C8H16Ag2N8Pt (P-1): calculated and measured properties

Volume
- calculated, r2SCAN+rVV10: 10.26 Å³/atom
- lab: 10.75 Å³/atom (90 K, diffraction)